Calculated properties

[DFT-PBEsol] NbO2 (I4/mmm, #139): volume per atom = 19.1 Å³ per atom [experiment: NbO2 (I41/a): volume 11.72 Å³/atom (diffraction)]
[DFT-r2SCAN] Th3Mo2N7 (Pm, #6): volume per atom = 14.5 Å³ per atom
[r2SCAN+rVV10] Ag18Au4Cd16Zn11S10 (P-4m2, #115): volume per atom = 18.7 Å³ per atom
[r2SCAN+U] Y3TiO6 (P21/c): volume per atom = 12.9 Å³ per atom